First-principles data

* Ba2TlNbO6 (space group Fm-3m): HSE06+BSE refractive index at 589 nm with excitons 2.338
* LaAg3Al2 (space group P6/mmm): r2SCAN meta-GGA resistivity times mean free path, ρλ (along c) 11.44 10⁻¹⁶ Ω m²
* Sr2ScSbO6 (space group R-3): HSE06 hybrid DFT volume 13 Å³/atom
* Ru4Hf3Si (space group Im-3m): r2SCAN meta-GGA computed band gap 0.0 eV
* MgZnCd5O7 (space group Cm): GGA-PBEsol volume 15 Å³/atom
* ZrPt4Sn (space group F-43m): DFT-LDA formation energy -0.5 eV/atom
* Ta2WO8 (space group Cm): HISS computed smallest direct gap 4.337 eV
* platinum manganese (space group Pmma): r2SCAN+rVV10 volume 15 Å³/atom [experiment: MnPt (P4/mmm): volume 14.66 Å³/atom (diffraction)]
* Zn5SnSi (space group P4/mmm): HSE06 hybrid DFT computed band gap 0.0 eV
* Mg2H2O3 (space group P-3m1): DFT-LDA (remark: without LO-TO splitting) highest zone-center phonon 3795 cm-1
* La3InCu4O8 (space group R-3m): vdW-DF electron effective mass 0.52 m_e
* CaMg2NBi (space group P4/mmm), on the lattice of CaMg2NSb: MN15 computed smallest direct gap 1.753 eV, median energy of the optical transitions 5.343 eV